{"formula": "orthorhombic Ag₂K₂S₄Si", "sg": "Fddd, orthorhombic", "xc": "HSE", "calculated band gap E_g [eV]": 3.4}
{"formula": "Cs2ZrI6", "sg": "Fm-3m", "xc": "GGA-PBE", "average volume per atom [Å^3/atom]": 48}
{"formula": "NiCrO(PO4)", "sg": "C2/c", "case": "transition: Curie", "xc": "r2SCAN+U fit to orders", "Curie–Weiss temperature Θ_CW from exchange parameters fitted to magnetic orderings [K]": -47, "magnon bandwidth W from a fit to the energies of magnetic configurations [meV]": 18, "spin-wave stiffness D from energy mapping [meV Å²]": 68}
{"formula": "triclinic O₇SeSiSn", "sg": "P1, triclinic", "xc": "r2SCANh", "calculated band gap E_g [eV]": 4.0}
{"formula": "monoclinic Cr₄F₁₁", "sg": "C2/c, monoclinic", "xc": "r2SCAN+U", "net magnetization [Bohr magnetons per atom]": 0.0}
{"formula": "orthorhombic NaO₃Sb", "sg": "Pnma, orthorhombic", "xc": "r²SCAN", "average volume per atom [Å^3/atom]": 13, "experiment": "volume 11.21 Å³/atom (diffraction)"}
{"formula": "monoclinic B₂Be₂CaO₆", "sg": "Cm, monoclinic", "xc": "a learned potential, on a structure that the potential relaxed and DFT didn't", "V_MLIP (MLIP-relaxed geometry, not DFT-relaxed) [Å^3/atom]": 8.24, "MLIP formation energy (MLIP-relaxed structure, no DFT relaxation) [eV atom⁻¹]": -2.947, "ΔE_MLIP vs. competing phases (MLIP-relaxed, not DFT-relaxed) [meV per atom]": 151}
{"formula": "triclinic B₂ClLaO₄", "sg": "P-1, triclinic", "xc": "r²SCAN", "formation energy [eV atom⁻¹]": -3.0}
{"formula": "MgIn2Po4", "sg": "I-42m", "xc": "r2SCAN+rVV10", "crystallographic density D_x [g cm⁻³]": 6.86, "decomposition energy ΔE_d (compound minus competing phases) [meV per atom]": -10, "cohesion energy [eV atom⁻¹]": 2.82}
{"formula": "orthorhombic Cu₅O₈Tl₂", "sg": "Immm, orthorhombic", "xc": "r²SCAN", "maximum local magnetic moment [μ_B]": 0.55, "μ_0M_s [T]": 0.00}
{"formula": "hexagonal Au₂Ba", "sg": "P6/mmm, hexagonal", "xc": "GGA-PBE", "shear modulus of elasticity [GPa]": 16.2, "Young's modulus E [GPa]": 43}
{"formula": "tetragonal Be₁₂C₃Ni₂", "sg": "I4/mmm, tetragonal", "case": "non-spin-polarized", "xc": "r²SCAN", "average volume per atom [Å^3/atom]": 7}
{"formula": "orthorhombic Ag₇Cl₉O₂V₂", "sg": "Immm, orthorhombic", "xc": "r2SCAN+U+rVV10", "average volume per atom [Å^3/atom]": 19}
{"formula": "Ti7W", "sg": "Im-3m", "xc": "r²SCAN", "net magnetization [Bohr magnetons per atom]": 0.0}
{"formula": "Rb3VCl5", "sg": "P63/mcm", "xc": "r2SCAN+rVV10", "average volume per atom [Å^3/atom]": 27}
{"formula": "cubic AlH₆K₂Na", "sg": "Fm-3m, cubic", "xc": "G0W0@r2SCAN, before the exciton", "calculated fundamental gap from G0W0 without electron–hole interaction [eV]": 5.19}
{"formula": "triclinic Mn₂MoO₆Ti", "sg": "P1, triclinic", "xc": "r2SCAN+U", "crystallographic density D_x [g cm⁻³]": 5.14, "decomposition energy ΔE_d (compound minus competing phases) [meV per atom]": 25}
{"formula": "β-Cu₂O₇P₂", "sg": "C2/m, monoclinic", "xc": "GGA-PBEsol", "formation energy [eV atom⁻¹]": -1.6}
{"formula": "cubic LiNiSiZn", "sg": "F-43m, cubic", "xc": "r²SCAN", "formation energy [eV atom⁻¹]": -0.3}
{"formula": "garnet-type Ca₃Ge₃Lu₂O₁₂", "xc": "r2SCANh", "calculated minimum direct band gap [eV]": 4.86, "crystallographic density D_x [g cm⁻³]": 5.71, "decomposition energy ΔE_d (compound minus competing phases) [meV per atom]": -38}
{"formula": "Tl2VF5", "sg": "P4/mmm", "xc": "r2SCAN+U", "maximum local magnetic moment [μ_B]": 1.52, "μ_0M_s [T]": 0.00, "FM stabilisation energy against the most favourable competing order [meV per magnetic atom]": -12}
{"formula": "(PBrCl2)(POBr3)", "sg": "P-1", "xc": "r2SCAN+D4", "formation energy [eV atom⁻¹]": -0.8}
{"formula": "tetragonal F₇Fe₂", "sg": "I4/mmm, tetragonal", "xc": "r2SCAN+U", "average volume per atom [Å^3/atom]": 13}
{"formula": "cubic MnNiSn", "sg": "F-43m, cubic", "xc": "r2SCAN+rVV10", "calculated band gap E_g [eV]": 0.0}
{"formula": "FeSnF5", "sg": "P-1", "xc": "GGA-PBE", "net magnetization [Bohr magnetons per atom]": 0.0}
{"formula": "rhombohedral As₂EuO₇Rb", "sg": "R3, rhombohedral", "xc": "r²SCAN", "average volume per atom [Å^3/atom]": 18}
{"formula": "Pb4SeBr6", "sg": "Imm2", "xc": "r2SCAN+rVV10", "average volume per atom [Å^3/atom]": 31}
{"formula": "Sc(OH)2Br", "sg": "P21/c", "xc": "r2SCAN+rVV10", "net magnetization [Bohr magnetons per atom]": 0.0}
{"formula": "orthorhombic Al₂BeS₄", "sg": "Pnma, orthorhombic", "xc": "r2SCANh", "calculated minimum direct band gap [eV]": 3.81, "crystallographic density D_x [g cm⁻³]": 2.30, "decomposition energy ΔE_d (compound minus competing phases) [meV per atom]": 87}
{"formula": "triclinic Cs₂K₄P₃Tl", "sg": "P1, triclinic", "xc": "r2SCAN+rVV10", "net magnetization [Bohr magnetons per atom]": 0.0}
{"formula": "cubic B₃Nb₄Rh₃", "sg": "Pm-3m, cubic", "case": "(100)-oriented surface", "xc": "r²SCAN", "specific surface energy [J/m2]": 2.1}
{"formula": "monoclinic Br₆Cu₂Ti", "sg": "C2/m, monoclinic", "xc": "r²SCAN", "net magnetization [Bohr magnetons per atom]": 0.0}